First-principles data

crystal, space group, case, expt., functional, volume [Å³/atom]
K2CaI3Br, "Cm, #8", -, -, PBEsol, 37.6
Ba2ReH7, "Cm, #8", biaxially strained by -0.8% in the (001) plane, -, r2SCAN, 14.3
W2N, "P6_3/mmc, #194", -, -, BEEF-vdW, 12.4
BaCO3, "R3m, #160", biaxially strained by -0.5% in the (0001) plane, unstrained BaCO3 (Pnma): volume 15.22 Å³/atom (diffraction), HSEsol, 14.6
YAlN2, "P3m1, #156", uniaxially strained by -3% along [1-100], -, PBEsol, 13.9
NaTlO2, "R3m, #160", -, -, SOGGA, 13.8
Pb6CdTe7, "I4/mmm, #139", -, -, r²SCAN+rVV10, 33.3
Cd2SSe, P-4m2, +4.5% biaxial strain in the (110) plane, -, PBEsol, 26.9